Simulation summary

Task: estimate the PBEsol result for α-silicon nitride (P31c, No. 159) (-2.25% biaxial strain in the (0001) plane).
Answer: hole eff. mass (directional harmonic avg.) 1.520 mₑ and mean biaxial stress (tension positive) -10.96 GPa

Q: What does PBE give for Al7 Cu1 (C2/m, No. 12) (at 1.5 GPa)?
A: The N(E) within ~0.2 eV of E_F is 0.370 states/eV per atom.

Task: estimate the PBEsol result for C2 Si2 Sn1 Ti1 (P3m1, No. 156).
Answer: N(E) within ~0.4 eV of E_F 0.509 states/eV per atom

Q: What does PBEsol give for O8 Sc1 Ta2 Y1 (P2, No. 3)?
A: The smallest first-neighbour distance of tantalum is 1.889 Å and the distance from tantalum to the furthest atom in its first coordination sphere is 2.178 Å.

Q: What does PET-OMat-S (machine-learned potential) give for Y5Ni2Bi (I4/mcm)?
A: The average volume per atom is 25.2 Å³/atom.

Q: What does PBEsol give for Co3 Mn1 Ni1 (R3m, No. 160)?
A: The net spin moment is 0.86 Bohr magnetons per atom.

Q: What does PET-MAD-S 1.6 (machine-learned potential) give for Cu1 Sc1 Te2 (R-3m, No. 166)?
A: The C11 is 88.28 GPa, the C12 is 58.52 GPa, the C13 is 40.45 GPa, the C33 is 96.33 GPa and the C44 is -9.03 GPa.

Q: What does HSE06 give for As1 Cl1 Mg2 (R3m, No. 160)?
A: The computed min. direct gap is 0.640 eV.

Q: What does PBE give for 2H-copper aluminum oxide (-2.4% biaxial strain in the (0001) plane)?
A: The strain energy is 12.95 meV atom⁻¹ and the mean biaxial stress (tension positive) is -8.860 GPa.

Q: What does r²SCAN give for Al2 Ga1 In3 N6 (Cm, No. 8) (+2.4% biaxial strain in the (001) plane)?
A: The electron effective mass m* is 0.15 mₑ.

Task: estimate the LDA result for ordered Sn0.25Si0.75C (P-43m, No. 215).
Answer: lowest ω_opt(Γ) (< 0 if imaginary) 221.8 1/cm, ε_∞ (isotropic average) 7.839, polarization-averaged long-wavelength refractive index 2.800 and Δn (n_e − n_o) 0.000

Task: estimate the LDA result for Ga2 Ge2 O5 (P-3m1, No. 164).
Answer: hole eff. mass (directional harmonic avg.) 1.036 mₑ

Task: estimate the PBEsol result for Si3C2Ge (I-4m2).
Answer: N(E) within ~0.2 eV of E_F 0.200 states/eV per atom

Q: What does SevenNet-l3i5 (machine-learned potential) give for CrB-type calcium monosilicide (Cmcm, No. 63)?
A: The average volume per atom is 23.8 Å³/atom.
Experiment gives it a volume of 24.22 Å³/atom (diffraction).

Q: What does MACE-MPA-0 (machine-learned potential) give for ordered LaGa0.5Al0.5O3 (C2/m, No. 12)?
A: The average volume per atom is 11.6 Å³/atom.

Q: What does PBEsol give for In1 Sn2 (P2, No. 3)?
A: The mean distance d_avg of the 6 nearest atoms from the In site is 3.063 Å.